Calculated properties

Calculations on EuLaCo2Ge4 (Immm) with PBE+U yield a V/N of 19.1 A^3/atom.

Calculations on NbMoN2 (P-6m2) (-2% biaxial strain in the (0001) plane) with DFT-PBE yield a V/N of 10.2 A^3/atom.

Calculations on InAlHgTe2Se2 (C2, No. 5) with SevenNet-l3i5 (machine-learned potential) yield a V/N of 32.1 A^3/atom.

Calculations on zinc-blende ZnSe (F-43m) with PBE+D3(BJ) yield a V/N of 22.7 A^3/atom. Measurements on it find a volume of 22.76 Å³/atom (diffraction).

Calculations on ZrTi5N4O6 (Cm) (+0.5% biaxial strain in the (001) plane) with MACE-MPA-0+D3(BJ) (machine-learned potential) yield a V/N of 12.1 A^3/atom.

Calculations on Ga3AlAsSb3 (R3m) (+3% biaxial strain in the (0001) plane) with DFT-PBEsol yield a V/N of 28.4 A^3/atom.

Calculations on HgCdSTe (R3m, No. 160) (pressure: 1 GPa) with DFT-r2SCAN yield a V/N of 29.8 A^3/atom.

With DFT-PBEsol, we obtain for GaCu3N (Pm-3m, No. 221) (pressure: 7.5 GPa) a V/N of 11.5 A^3/atom.

Calculations on Ni2GeSi (P2_1/m, No. 11) (pressure: 4 GPa) with DFT-PBE yield a V/N of 12.7 A^3/atom.

With DFT-PBE, we obtain for Pt5Fe (P-3m1, No. 164) a V/N of 15.1 A^3/atom.

Calculations on beta-Pd3Mg (Pm-3m, No. 221) with DFT-PBE yield a V/N of 15.6 A^3/atom.

Calculations on Nb4TaN5 (C2/m, No. 12) with optB86b-vdW yield a V/N of 10.9 A^3/atom.

With DFT-PBEsol, we obtain for PtRuMn6N2 (P4/mmm, No. 123) (under biaxial strain of +0.75% in the (001) plane) (remark: doubtful) a V/N of 11.1 A^3/atom.

Calculations on Ta2Si3C5 (R3m) with DFT-PBE yield a V/N of 12.0 A^3/atom.

With DFT-PBEsol, we obtain for SnHfPb2O6 (I4mm, No. 107) a V/N of 13.8 A^3/atom.

With SevenNet-0 (machine-learned potential), we obtain for Nb2CN (R-3m, No. 166) (under biaxial strain of -0.5% in the (10-10) plane) a V/N of 11.3 A^3/atom.